Task: estimate the r²SCAN result for YScAlInN4 [Cm, monoclinic] (-1.2% uniaxial strain along [001]).
Answer: average volume per atom 12 Å³/atom

Q: What does PBE give for Sc2AlBiO6 [R3, rhombohedral]?
A: The calculated minimum vertical band gap is 2.761 eV.

Task: estimate the LDA result for HfSnS4 [P3m1, trigonal].
Answer: CBM effective mass 0.49 m0

Q: What does PBE+D3(BJ) give for Zn2PBr [R3m, rhombohedral] (+2% biaxial strain in the (0001) plane, other dimensions held)?
A: The lowest Γ-point phonon frequency excluding acoustic modes (imaginary reported as negative) is 48.97 cm⁻¹.

Task: estimate the HSE06 result for HfSSe [C2/m, monoclinic] (at 3 GPa) (remark: doubtful: the step to a band edge, which was taken from another method's bands, may not hold here).
Answer: calculated minimum vertical band gap 0.674 eV

Task: estimate the LDA result for LiHfZr2 [Pmm2, orthorhombic].
Answer: D(E) averaged from about 0.2 eV below to about 0.2 eV above EF 1.221 states/eV per atom

Q: What does PBE give for Ba2TiSnO6 [P4/mmm, tetragonal] (-2.4% biaxial strain in the (100) plane)?
A: The energy difference ΔE with respect to the unstrained lattice is 15.82 meV atom⁻¹ and the average in-plane stress (σxx + σyy)/2 (tensile > 0) is -8.048 GPa.

Q: What does CHGNet 0.3.0 (machine-learned potential) give for MgCdSSe [Pmm2, orthorhombic] (+1% uniaxial strain along [010])?
A: The average volume per atom is 27 Å³/atom.

Task: estimate the SCAN result for CdIn4As4S [R3m, rhombohedral].
Answer: calculated band gap 0.0 eV

Task: estimate the bond-order (force field) result for Cd3Se2Te [Cmc21, orthorhombic] (-2.4% uniaxial strain along [100]).
Answer: average volume per atom 29 Å³/atom

Q: What does PBEsol+D3(BJ) give for SrSnO3 [Imma, orthorhombic]?
A: The enthalpy of formation is -2.5 eV/atom.

Task: estimate the PBE result for LaCu2 [P6/mmm, hexagonal].
Answer: cell length a 4.347 Å, c 3.846 Å, density ρ 7.018 g/cm3, ⟨dNN⟩ 2.727 Å, minimum first-shell distance around La 3.162 Å and maximum first-shell La–neighbour separation r_max 3.162 Å
Experimentally, it has a = 4.345, c = 3.819 Å (diffraction).

Q: What does PBE give for Ba2ScTaO6 [Amm2, orthorhombic] (-0.5% uniaxial strain along [010]) (remark: doubtful)?
A: The hole eff. mass (directional harmonic avg.) is 1.624 m0.

Q: What does RPBE give for W7Nb [C2/m]?
A: The average volume per atom is 16 Å³/atom.

Q: What does PBEsol give for CoAuZn2 [P4/mmm, tetragonal]?
A: The total magnetic moment per atom is 0.0 Bohr magnetons per atom.

Task: estimate the r²SCAN result for PbSn4S2Te3 [I4mm, tetragonal].
Answer: enthalpy of formation -0.3 eV/atom

Task: estimate the LDA result for Sc3InGa2N6 [C2, monoclinic].
Answer: hole eff. mass (directional harmonic avg.) 0.501 m0

Task: estimate the PET-OMat-S (machine-learned potential) result for BiMn2SbO6 [R3, rhombohedral] (+0.75% biaxial strain in the (0001) plane).
Answer: average volume per atom 13 Å³/atom

Task: estimate the PW91 result for RhCo [R-3m, rhombohedral].
Answer: D(E) averaged from about 0.2 eV below to about 0.2 eV above EF 1.576 states/eV per atom, mean Fermi velocity ⟨vF⟩ 3.472 10⁵ m/s, DOS spin polarization near EF -22.78 % and maximum atom-resolved spin moment 1.781 μB

Task: estimate the LDA result for Mn2FeCo [Pmmm, orthorhombic].
Answer: mean Fermi velocity ⟨vF⟩ 2.207 10⁵ m/s, DOS spin polarization near EF 24.93 % and maximum atom-resolved spin moment 2.170 μB

Task: estimate the PBEsol result for B12PbGe [P4/mmm, tetragonal] (remark: doubtful: it includes the strain energy of another functional's geometry).
Answer: enthalpy of formation 0.2 eV/atom

Q: What does revPBE give for La2MoN2O2 [P-6m2, hexagonal] (at 10 GPa) (remark: doubtful)?
A: The total magnetic moment per atom is 0.2 Bohr magnetons per atom.

Q: What does LDA give for LaRuFe2O6 [R3, rhombohedral] (remark: doubtful)?
A: The total magnetic moment per atom is 0.1 Bohr magnetons per atom.

Q: What does PBEsol give for CsAuTe [Pmma] (-1.2% biaxial strain in the (001) plane)?
A: The average volume per atom is 38 Å³/atom.
In the lab, unstrained CsAuTe (Pmma) shows a volume of 39.55 Å³/atom (diffraction).

Q: What does PBE give for Al2CS [R3m, rhombohedral]?
A: The CBM effective mass is 0.33 m0.

Task: estimate the rev-vdW-DF2 result for Pb3Si3C4Ge2 [P3m1, trigonal] (on the lattice of Sn3Si3C4Ge2).
Answer: D(E) averaged from about 0.4 eV below to about 0.4 eV above EF 0.186 states/eV per atom

Task: estimate the LDA result for Sn2SSe3 [P3m1, trigonal] (on the lattice of W2SSe3).
Answer: D(E) averaged from about 0.2 eV below to about 0.2 eV above EF 0.558 states/eV per atom

Q: What does r²SCAN give for NiFe [Pmmn, orthorhombic]?
A: The D(E) averaged from about 0.2 eV below to about 0.2 eV above EF is 0.718 states/eV per atom, the mean Fermi velocity ⟨vF⟩ is 3.458 10⁵ m/s, the DOS spin polarization near EF is -61.93 % and the maximum atom-resolved spin moment is 2.820 μB.
Experimentally, Fe0.5Ni0.5 (alloy, Fm-3m) has an ordered moment of 2.54 μB (single crystal, for Fe, 300 K, disordered, neutron scattering).

Task: estimate the PBE result for a sheet of NbWS2Se2 (-1.6% biaxial strain in its plane) (remark: doubtful).
Answer: E_vac − EF 5.3 eV

Q: What does PBEsol give for δ-NbN?
A: The elastic modulus C44 is 85.50 GPa, the ν_VRH is 0.311, the longitudinal wave velocity of the polycrystalline aggregate is 7.923 km/s, the shear sound speed (polycrystalline) is 4.153 km/s and the Debye temperature ΘD from the average sound velocity is 631.8 K.
Measurements on it find a C44 of 117 GPa (295 K, neutron scattering), a Poisson's ratio of 0.26 (sound velocity) and a Debye temperature of 363 K (calorimetric, heat capacity). Measurements on NbN (hexagonal epsilon-NbN, P63/mmc) find a longitudinal speed of sound of 8.77 km/s (ceramic, 300 K, ultrasonic interferometry) and a transverse speed of sound of 4.91 km/s (ceramic, 300 K, ultrasonic interferometry).

Task: estimate the PET-MAD-S 1.6 (machine-learned potential) result for B2 NiAl (-1.5% biaxial strain in the (111) plane).
Answer: energy difference ΔE with respect to the unstrained lattice 6.209 meV atom⁻¹ and average in-plane stress (σxx + σyy)/2 (tensile > 0) -5.794 GPa

Task: estimate the GFN1-xTB (tight binding) result for WZrSe4 [P-6m2, hexagonal].
Answer: elastic modulus C33 71.81 GPa, elastic modulus C44 5.87 GPa and ν_VRH 0.325